Computed values

Ba3GeS5 (P-43m) was studied in DFT (PBEsol), where its mh* (harmonic average over directions) equals 0.882 m0, its VRH shear modulus G equals 13.72 GPa, its Young's modulus (Voigt–Reuss–Hill average) equals 37.19 GPa, its elastic modulus C11 equals 56.02 GPa, its elastic modulus C12 equals 36.27 GPa and its elastic modulus C44 equals 17.10 GPa.
Co2RbP2 (I4/mmm) was studied in HSE06 hybrid DFT, where its average volume per atom equals 18.2 Å3/atom.
Within r2SCAN meta-GGA, In2STe2 (Cm) is found to have an average high-frequency dielectric constant of 7.391 and a long-wavelength index of refraction (isotropic average) of 2.719.
Cr4MnCoSe8 (F-43m) was studied in r2SCAN meta-GGA (remark: not the ground state), where its frequency of the lowest Γ-point optical mode (negative values denote imaginary frequencies) equals 94.53 cm-1.
Ba2SnS3 (P-3m1) was studied in DFT (PBEsol) (remark: without LO-TO splitting), where its highest phonon wavenumber at q = 0 (without LO–TO splitting) equals 236 cm-1.
Within HSE06 hybrid DFT, SnZr2Se3Te3 (Cm) (remark: doubtful: it includes the strain energy of another functional's geometry) is found to have a formation enthalpy of -0.90 eV/atom.
ZrHf2Se4Te2 (P3m1) was studied in r2SCAN+D3(BJ), where its calculated density equals 6.942 g cm⁻³, its mean nearest-neighbour (NN) spacing equals 2.721 angstrom, its cell length a equals 3.824 angstrom, its lattice parameter c equals 19.25 angstrom and its ⟨dNN⟩ (Hf site, 6-fold coordination) equals 2.726 angstrom.
ScLuSe2O6F2 (Pm) was studied in DFT (PBEsol), where its frequency of the lowest Γ-point optical mode (negative values denote imaginary frequencies) equals 53.72 cm-1, its average high-frequency dielectric constant equals 3.332 and its long-wavelength index of refraction (isotropic average) equals 1.825.
ZnHg3MgTe5 (R3m) ([11-20] axis strained uniaxially by +1.2%) was studied in DFT (PBEsol), where its frequency of the lowest Γ-point optical mode (negative values denote imaginary frequencies) equals 16.80 cm-1.
Experiment gives unstrained ZnS (P63mc) a volume of 19.81 Å³/atom (diffraction). Within Stillinger-Weber (force field), 2H-ZnS ([1-100] axis strained uniaxially by -4.5%) is found to have an average volume per atom of 19.6 Å3/atom.
ZnSeO4 (I41/a) was studied in rVV10 (remark: without LO-TO splitting), where its highest phonon wavenumber at q = 0 (without LO–TO splitting) equals 758 cm-1.
Within DFT (PBEsol), InMgZr2 (Cmmm) is found to have an average volume per atom of 21.2 Å3/atom.
AuPdTi (I4mm) (under biaxial strain of -0.5% in the (110) plane) was studied in DFT (PBEsol), where its frequency of the lowest Γ-point optical mode (negative values denote imaginary frequencies) equals 134.8 cm-1.
Within r2SCAN meta-GGA, scheelite-type ZrGeO4 (under biaxial strain of +3% in the (001) plane) is found to have a calculated Eg of 4.12 eV.
In5AlN3P3 (P3m1) was studied in WC, where its electronic density of states near the Fermi level (within about 0.4 eV) equals 0.068 states/eV per atom.
Within r2SCAN meta-GGA, BaZn2GeGa (I4mm) is found to have an electronic density of states near the Fermi level (within about 0.2 eV) of 0.319 states/eV per atom.